First-principles data

r²SCANh run on Cs3As [P63cm], on the r2SCAN+rVV10 structure finished: calculated band gap = 0.82 eV
G0W0@r²SCAN run on defect stannite HgIn2Te4, at the r2SCAN+rVV10 geometry finished: calculated band gap = 1.34 eV [experimental value: band gap = 0.9 eV (defect stannite, single crystal, 300 K, direct, E perpendicular to c, electroreflectance)]
PBE0 run on rhombohedral antimony telluride finished: calculated band gap = 1.24 eV [experimental value: band gap = 0.3 eV (tetradymite, 298 K)]
r²SCAN0 run on corundum-type V2O3 [R-3c] finished: calculated band gap = 3.43 eV [experimental value: V2O3 (monoclinic, C2/c): optical gap = 0.66 eV (low-temperature insulating phase)]
vdW-DF3-opt2 run on Pb4Ga4GeS12 [P-421c] finished: calculated band gap = 2.13 eV [experimental value: band gap = 2.35 eV (optical spectrum)]
QSGW run on CsYCdSe3 [Cmcm], at the r2SCAN+rVV10 geometry finished: calculated band gap = 4.27 eV [experimental value: optical gap = 2.54 eV (for light along the 11.1 Å axis, at an unstated temperature, by optical absorption, on a single crystal)]
HSE06 with spin-orbit coupling run on zinc antimonate [P42/mnm], geometry optimized with r2SCAN finished: calculated band gap = 2.77 eV [experimental value: band gap = 3.31 eV (single crystal, 295 K, UV-vis absorption edge)]
B3LYP run on Th2S3 [Pnma] finished: calculated band gap = 0.23 eV
HSE06 run on NaB15 [Imma] finished: calculated band gap = 0.49 eV
CAM-B3LYP run on orthorhombic zinc silicon nitride, geometry optimized with r2SCAN finished: calculated band gap = 8.14 eV
r²SCAN0 run on cesium thiocyanate [Pnma] finished: calculated band gap = 6.53 eV
DD-RSH-CAM with spin-orbit coupling run on cesium antimony iodide [P-3m1], at the r2SCAN+rVV10 geometry finished: calculated band gap = 2.15 eV [experimental value: band gap = 1.95 eV (layered polymorph, powder, UV-vis reflectance)]
SCAN run on rutile titanium dioxide [P42/mnm] finished: calculated band gap = 2.22 eV [experimental value: band gap = 3.1 eV (rutile)]
HSE06+D3 run on ordered Ba0.9Sr0.1TiO3 [P4] finished: calculated band gap = 3.39 eV
r²SCANh run on zircon gadolinium vanadate finished: calculated band gap = 4.29 eV
HSE06 run on GdFeO3 [Pnma] finished: calculated band gap = 3.64 eV [experimental value: band gap = 2.18 eV (powder, UV-vis diffuse reflectance)]